Simulation summary

| Crystal | Space group | expt. | Functional | Remark | Result |
|---|---|---|---|---|---|
| MgGa2I8 | C2/m | - | r2SCAN+rVV10 | - | compression modulus 10 GPa |
| Hg3PtAu2Ir2Te6 | Cmcm | - | DFT-r2SCAN | - | calculated density 10.95 g/cm³; cohesive energy per atom 3.18 eV per atom; N(E_F) 0.193 per eV per atom |
| CsHf6Si10Te2 | P-4m2 | - | r2SCAN+rVV10 | - | calculated electronic band gap 0.0 eV |
| Rb3Ta3W13S32 | P-6m2 | - | r2SCAN+rVV10 | - | compression modulus 39 GPa |
| BaNb2O6 | P-3 | BaNb2O6 (C2221): band gap = 3.77 eV (powder, diffuse reflectance) | DFT-HSE06 | - | calculated electronic band gap 5.4 eV |
| AlP | I-43d | AlP (F-43m): density = 2.38 g/cm³ (298 K), cohesive energy = 4.26 eV per atom (bulk 3D crystal) | DFT-r2SCAN | - | calculated density 2.43 g/cm³; cohesive energy per atom 4.00 eV per atom |
| Na4Ga3Ge3O12(OH) | Cc | - | DFT-HSE06 | - | calculated electronic band gap 4.9 eV |
| In2Al5N4 | P3m1 | - | DFT-r2SCAN | - | atomic volume 14 A^3/atom |
| NbSbO5 | Cc | - | DFT-PBEsol | - | compression modulus 124 GPa |
| B2 YIr | - | - | DFT-r2SCAN | the magnetic order is undecided | largest local moment 0.22 μ_B; magnetization 0.00 T; absolute value of the spin polarization at E_F 0.00 %; energy of the lowest non-ferromagnetic order relative to the ferromagnetic state -3 meV per magnetic atom |
| GdCd7Zn8AsTe7Se8 | R3m | - | r2SCANh | - | E_form -0.8 eV per atom |
| TeSe3 | P3121 | - | r2SCAN+rVV10 | - | calculated density 5.26 g/cm³; energy above the convex hull of competing phases 33 meV per atom; cohesive energy per atom 2.63 eV per atom |